DFT results

At the rev-vdW-DF2 level, tetragonal NbPd in No. 129 shows a density of states within about 0.2 eV of the Fermi level of 0.837 states/eV per atom and a mean Fermi velocity of 3.481 10⁵ m/s. At the PBEsol+DMFT level, NiPt2Cu3 in Pmmm shows a largest lasting moment of a d shell in the paramagnet of 0.358 μB, a largest instantaneous moment of a d shell of 1.044 μB and a mass enhancement of the quasiparticles of 1.497. At the optB88-vdW level, IrNi3Si2 in P-6m2 shows a density of states within about 0.2 eV of the Fermi level of 0.554 states/eV per atom. At the r2SCAN level, cubic KSbN2 in No. 227 shows an onset of strong absorption (10 per μm) of 2.457 eV, a reflectance at 589 nm of 17.66 %, a refractive index at 589 nm of 2.411, an extinction coefficient at 589 nm of 0.279, a refractive index at 193 nm of 1.885 and an extinction coefficient at 193 nm of 0.817. At the r2SCAN level, tetragonal MnCo2Tl3 in No. 123 shows a density of states within about 0.2 eV of the Fermi level of 0.797 states/eV per atom, a spin polarisation near the Fermi level of -54.60 % and a largest spin moment on one atom of 4.383 μB. At the mBEEF level, SrHfO3 in Cmcm (+2% uniaxial strain along [100]) shows a computed band gap of 3.98 eV. When unstrained SrHfO3 (cubic perovskite, Pm-3m) is measured, the band gap is 6.1 eV. According to PBEsol, tetragonal silver gallium disulfide (+2.4% biaxial strain in the (100) plane) has a computed smallest direct gap of 0.892 eV. Measurements on unstrained AgGaS2 (I-42d) find a band gap of 2.73 eV. According to PET-OMat-S (machine-learned potential), orthorhombic Cu6In2SnSb in No. 25 (remark: without LO-TO splitting) has a top optical phonon of 223 cm-1. According to r2SCAN, cubic ScPd2Cd in No. 225 has a density of states within about 0.2 eV of the Fermi level of 0.540 states/eV per atom, a mean Fermi velocity of 6.730 10⁵ m/s, a shear modulus (Hill average) of 23.82 GPa, a Young's modulus (Hill average) of 67.26 GPa, an elastic constant C11 of 133.1 GPa and an elastic constant C12 of 123.5 GPa. At the LDA level, Si2GeSn in Pmm2 (+4.5% biaxial strain in the (001) plane, other dimensions held) shows a computed band gap of 0.00 eV. At the r2SCAN level, monoclinic In3Al2GaN5Sb in No. 8 shows a computed band gap of 0.00 eV. According to BLYP, CaCuO2 in P4/mmm has a density of states within about 0.2 eV of the Fermi level of 0.191 states/eV per atom and a mean Fermi velocity of 6.383 10⁵ m/s. According to r2SCAN, Ti5TaRu6 in Cmmm (-3% biaxial strain in the (100) plane, other dimensions held) has a mean distance to the nearest neighbour of 2.580 Å, a shortest distance from Ru to its first shell of neighbours of 2.573 Å and a longest distance from Ru to its first shell of neighbours of 2.655 Å. At the HSE06 level, orthorhombic Hf2TiSiO8 in No. 35 (-1% biaxial strain in the (001) plane) shows a computed smallest direct gap of 3.785 eV. According to r2SCAN, an isolated sheet of Hf4ZrSe10 (+1.5% biaxial strain in its plane) has a hole mass (harmonic mean over directions) of 0.207 m_e, an energy relative to the unstrained cell of 5.006 meV/atom and a mean in-plane stress, positive in tension of 1.256 N/m. According to LAK, orthorhombic Cs2SiAsP in No. 46 (remark: doubtful: it includes the strain energy of another functional's geometry) has an energy of formation of -0.58 eV/atom. According to PBEsol, manganese aluminium boride MAB phase has a density of states within about 0.2 eV of the Fermi level of 0.536 states/eV per atom, a spin polarisation near the Fermi level of 20.19 % and a largest spin moment on one atom of 0.358 μB. Measurements on it find an ordered moment of 0.71 μB (for Mn, 1.6 K, neutron powder diffraction). At the N12-SX level, trigonal FrKNaAs in No. 164 shows a computed band gap of 0.21 eV. At the rVV10 level, C18H10Cl2P2 in P21/c shows a computed smallest direct gap of 2.494 eV. According to PET-OMAD-S (machine-learned potential), tetragonal Pd5InSb in No. 123 (remark: without LO-TO splitting) has a top optical phonon of 218 cm-1. At the MACE-MPA-0 (machine-learned potential) level, monoclinic Sc3As2Se in No. 15 shows a volume of 20.6 Å³/atom. At the HSE06 level, trigonal Sc3As2Te in No. 164 shows a computed band gap of 0.00 eV. According to HSE06, cubic CoV in No. 221 has a density of states within about 0.2 eV of the Fermi level of 0.181 states/eV per atom, a spin polarisation near the Fermi level of 46.73 % and a largest spin moment on one atom of 1.724 μB. According to PBEsol+DMFT, monoclinic V2Co3Pt in No. 5 has a largest lasting moment of a d shell in the paramagnet of 0.397 μB, a largest instantaneous moment of a d shell of 1.872 μB and a mass enhancement of the quasiparticles of 1.573.